Computed values

We ran r²SCAN on Co1 Zn2 [Cmcm] and found that its ρ × λ (worst axis) is 38.4 ×10⁻¹⁶ Ω m².

We ran r²SCAN on Co1 Zr2 [Pnma] and found that its E_f is -0.2 eV per atom. Experiment gives Co1 Zr2 (I4/mcm) a formation enthalpy of -79.3 kJ/mol (by direct synthesis calorimetry).

We ran r²SCAN on Au2 La3 Pt7 [R-3m] and found that its absorptive part of the interband relative permittivity at 0.5 eV is 78, its absorptive part of the interband relative permittivity at 0.75 eV is 61, its absorptive part of the interband relative permittivity at 1 eV is 47, its absorptive part of the interband relative permittivity at 1.25 eV is 27, its absorptive part of the interband relative permittivity at 1.5 eV is 27 and its absorptive part of the interband relative permittivity at 2 eV is 23.

When Ge2 La8 Pd1 [C2/m] is calculated with r²SCAN, the minimum lanthanum–palladium bond distance d_min is 2.98 angstrom and the minimum lanthanum–germanium bond distance d_min is 3.19 angstrom.

We ran r²SCAN on Cu4 P3 Se4 [P-1] and found that its me* at 46° from the (100) plane normal is 0.30 m0, its conduction-band effective mass 35° off the ac-plane normal is 0.54 m0 and its electron effective mass me* at 17° from c is 3.8 m0.

When In1 Ni7 Sb2 [I4/mmm] is calculated with r²SCAN, the absorptive part of the interband relative permittivity at 0.5 eV is 66, the absorptive part of the interband relative permittivity at 0.75 eV is 76, the absorptive part of the interband relative permittivity at 1 eV is 55, the absorptive part of the interband relative permittivity at 1.25 eV is 39, the absorptive part of the interband relative permittivity at 1.5 eV is 27 and the absorptive part of the interband relative permittivity at 2 eV is 15.

When Cs3Sb2I9 [P-3m1] is calculated with r²SCAN+rVV10, the energy above the convex hull is 0.0 meV atom⁻¹, the cohesive energy is 2.53 eV per atom, the crystallographic density Dx is 4.69 g/cm³ and the SOC-corrected formation energy is -1.016 eV per atom.

When Ag1 Al1 Ba2 Mg6 [R-3m] is calculated with r²SCAN, the average Bader volume per Ba atom is 35.0 Å^3, the average Bader volume per Mg atom is 15.2 Å^3, the average Bader volume per Ag atom is 65.4 Å^3 and the average Bader volume per Al atom is 70.6 Å^3.

We ran r²SCAN+rVV10 shifted to the HSE06 gap on Rb2La2USe6 [C2/m] and found that its theoretical excess of the optical onset over the energy gap is 0.87 eV, its energy at which direct absorption first reaches 10 per micrometre is 3.90 eV, its direct absorption coefficient at 589 nm is 0.00 per μm and its η_max of an ideal 0.5 μm thick solar cell (direct transitions only) is 2.9 %.

We ran r²SCAN on B6 Cr2 Y1 [Immm] and found that its volume dependence of the magnetic moment, ∂ln m/∂ln V is 6.76 and its B is 202 GPa.

We ran r²SCAN+rVV10 on Bi4 F1 La4 O3 S8 [I-42m] and found that its optical reflectivity R at 450 nm is 40 %, its optical reflectivity R at 550 nm is 38 %, its optical reflectivity R at 633 nm is 36 % and its optical reflectivity R at 650 nm is 35 %.

We ran r²SCAN on Cu1 Gd2 O14 S2 Te2 [P-1] and found that its bulk modulus K is 56 GPa.

We ran r²SCAN on Co1 Cr1 Si1 [Pnma] and found that its maximum sphere-projected spin moment is 2.72 Bohr magnetons and its E(best non-AM order) − E(best AM order) is -141 meV per magnetic atom.

When Ba2 Te6 Y3 [C2/m] is calculated with r²SCAN+rVV10, the E_f is -1.8 eV per atom.

We ran r²SCAN on Ce3W2N6 [I4/mmm] and found that its Ce spin moment magnitude (with SOC) is 0.68 Bohr magnetons.

When La6CuZn5 [Immm] is calculated with r²SCAN, the optical reflectivity R at 450 nm is 63 %, the optical reflectivity R at 550 nm is 62 %, the optical reflectivity R at 633 nm is 57 % and the optical reflectivity R at 650 nm is 57 %.